Calculated properties

As measured, PbF2 (Fm-3m) has a volume of 17.38 Å³/atom (diffraction). At the PBE level, PbF2 (lead(II) fluoride) in P2_12_12_1 shows an atomic volume of 20.4 Å³ per atom.
At the PET-OMat-S (machine-learned potential) level, Hf2Zr2VN5 in R-3m shows an elastic modulus C44 of 168.2 GPa, a νH of 0.261, a longitudinal sound speed in the polycrystalline material of 6.589 km/s, a polycrystalline transverse sound velocity of 3.748 km/s and a Debye temperature from elastic constants of 551.8 K.
According to WC, the Co-Ag-Zn compound CoAgZn2 in P4/mmm has an average vF of 4.745 10⁵ m/s.
At the PET-OMat-S (machine-learned potential) level, Ta2NbCN2 in Imm2 shows a GH of 166.1 GPa, a Young's modulus (Voigt–Reuss–Hill average) of 418.7 GPa, a highest Gamma-point phonon wavenumber of the calculated cell of 750.6 cm^-1 and a relative energy E_rel (reference: Amm2 ordering) of 3.665 meV per atom.